Formula & Symmetry & System & Functional & Remark & Result & experiment \\
\hline
BaBiBO4 & C2/m & (001) surface, 12.8 Å film & PBEsol & - & calculated VBM–CBM gap 3.46 eV & - \\
Ir1 Mg6 Zn1 & I4/mmm, no. 139 & - & HSE06 & - & compression modulus 57 GPa & - \\
ordered Sn$_{0.4}$Ge$_{0.6}$S$_{0.4}$Se$_{0.6}$ & Cm, no. 8 & lead-on-germanium substitution (site 1 of 3), 1 in 9 & vdW-DF-C09 & - & calculated E$_{gap}$ (HOMO-LUMO) 0.128 eV & - \\
La3CuGeS7 & P63 & Zn substituting for Cu, 1 in 4 & GAM & - & calculated largest gap near E$_{F}$ 1.757 eV; calculated E$_{gap}$ (HOMO-LUMO) 0.000 eV & undoped La3CuGeS7 (hexagonal, P63): band gap 2.57 eV (approximate) \\
stannite CuMn$_{2}$InSe$_{4}$ & - & neutral manganese-site vacancy, 32-atom cell & N12 & - & M$_{tot}$ per cell 2.999 μB; largest atomic spin magnetic moment 4.035 μB & - \\
Ag1 Cu6 & I4/mmm, no. 139 & lithium-on-silver substitution, 1 in 5 & LDA & - & average DOS within approximately ±0.4 eV of the Fermi level 0.275 states/eV per atom & - \\
Co2 Fe2 Ni1 Pt1(10$\bar{1}$0) slab & P$\bar{3}$m1, no. 164 & 14.0 Å film & HISS & - & largest atomic spin magnetic moment 3.501 μB & - \\
La1 Ru2 Y1 Zn1 & Cm, no. 8 & titanium-on-yttrium substitution, 1 in 6 & HISS & - & average DOS within approximately ±0.4 eV of the Fermi level 0.436 states/eV per atom & - \\
strontium orthogermanate & I4/mmm, no. 139 & - & N12 & - & cell volume per atom 12.8 Å3/atom & - \\
Hf2 In3 Mg1 & P4/mmm, no. 123 & - & vdW-DF3-opt1 & doubtful: it includes the strain energy of another functional's geometry & ΔE$_{f}$ -0.16 eV atom⁻¹ & - \\
Ag1 La3 O6(110) slab & P2/m, no. 10 & 9.5 Å film & HSEsol & - & calculated VBM–CBM gap 2.47 eV & - \\
ordered Cs$_{0.5}$Rb$_{0.5}$MgSb & P4mm, no. 99 & - & r²SCAN & - & lattice constant a 4.916 angstrom; c-axis lattice parameter 8.844 angstrom & - \\
Sr5 Zn2(001) slab & C2/c, no. 15 & 8.1 Å film & SG4 & - & average DOS within approximately ±0.2 eV of the Fermi level 1.085 states/eV per atom & - \\
AgCu9 & P4/mmm & (101) surface, 10.2 Å film & HSE06 & doubtful: it includes the strain energy of another functional's geometry & surface energy 1.38 J/m² & - \\
ordered Zr$_{0.5}$Ti$_{0.5}$CuSi$_{2}$ & P4mm, no. 99 & neutral silicon antisite on the copper site, 32-atom cell, from the pure elements & LDA & doubtful: it includes the strain energy of another functional's geometry & defect formation enthalpy ΔH$_{f}$ -0.10 eV & - \\
H1 S2 Ta1 & R3m, no. 160 & ultrathin sheet, 2 layers & r2SCAN+D3(BJ) & - & conduction band minimum below the vacuum level 4.09 eV & - \\
CNAS (Ca$_{3}$Al$_{3}$Si$_{2}$NbO$_{14}$) & - & lead-on-aluminum substitution, 1 in 6 & HSE06 & - & lattice constant a 8.172 angstrom; c-axis lattice parameter 4.997 angstrom; ⟨d⟩ from the doped site to its 4 NNs 2.177 angstrom; atomic volume change ΔΩ/Ω$_{0}$ 5.419 % & - \\
B4CO4 & I-4 & - & MVS & - & electron effective mass 0.53 m_e & - \\
Ca2 Pt1 Rh3 & R$\bar{3}$m, no. 166 & nickel-on-rhodium substitution, 1 in 12 & r²SCAN & - & lattice constant a 5.285 angstrom; c-axis lattice parameter 13.16 angstrom; ⟨d⟩ from the doped site to its 6 NNs 2.604 angstrom; atomic volume change ΔΩ/Ω$_{0}$ -0.910 % & - \\
HfTa2Mn3 & - & (110) film, about 9 Å thick, with Fe for the outermost Mn & PBEsol & - & work function φ 4.52 eV & - \\
tetragonal STO & I4/mcm, no. 140 & - & r²SCAN & - & electron effective mass 0.62 m_e & electron mass 1.5 m_e (single crystal, quantum oscillations) \\
B2 O6 Pb1 Zr1 & R$\bar{3}$, no. 148 & - & HSE06 & - & calculated largest gap near E$_{F}$ 5.426 eV; calculated E$_{gap}$ (HOMO-LUMO) 5.426 eV & - \\
Au2 Ca3 Ga7 & C2/m, no. 12 & neutral hydrogen interstitial, 36-atom cell & r2SCAN+rVV10 & - & average DOS within approximately ±0.4 eV of the Fermi level 0.319 states/eV per atom & - \\
Ag6 Ca1 Ga4 & P$\bar{6}$m2, no. 187 & - & r²SCAN & - & ΔE$_{f}$ -0.12 eV atom⁻¹ & - \\
half-Heusler HoPdBi & - & - & HSE06 & - & calculated VBM–CBM gap 0.00 eV & - \\
Mo1 Nb1 S3 Se1 & Cm, no. 8 & phosphorus-on-selenium substitution (next to 3 Mo), 1 in 6 & r2SCAN+D3(BJ) & - & average DOS within approximately ±0.4 eV of the Fermi level 0.406 states/eV per atom; DOS spin polarization near E$_{F}$ 6.65 %; largest atomic spin magnetic moment 0.242 μB & - \\
Co5 Fe1(110) slab & P4/mmm, no. 123 & 10.4 Å film & r²SCAN & - & average DOS within approximately ±0.2 eV of the Fermi level 0.689 states/eV per atom; DOS spin polarization near E$_{F}$ -56.71 %; largest atomic spin magnetic moment 3.182 μB & - \\
ordered FeAsSb$_{0.25}$P$_{0.75}$ & Cm, no. 8 & - & r²SCAN & - & crystallographic density D$_{x}$ 6.976 g cm⁻³; mean nearest-neighbor separation 2.303 angstrom; lattice constant a 10.40 angstrom; b-axis lattice constant 5.699 angstrom; c-axis lattice parameter 7.855 angstrom; lattice parameter β (conventional cell) 131.0 ° & - \\
Pt6AuSn & P4/mmm & Cu substituting for Au, 1 in 4 & MACE-MPA-0 (machine-learned potential) & - & substitution energy E$_{sub}$ -0.53 eV & - \\
Al1 Mg1 Rh2(110) slab & P4/mmm, no. 123 & 10.6 Å film & SCAN+rVV10 & - & work function φ 4.56 eV & - \\
Br2 Cl4 Rb2 Ti1 & I4/mmm, no. 139 & - & r²SCAN & - & ΔE$_{f}$ -2.02 eV atom⁻¹ & - \\
V2Ta3Nb2C7 & R3m & - & PBEsol & - & ΔE$_{f}$ -0.60 eV atom⁻¹ & - \\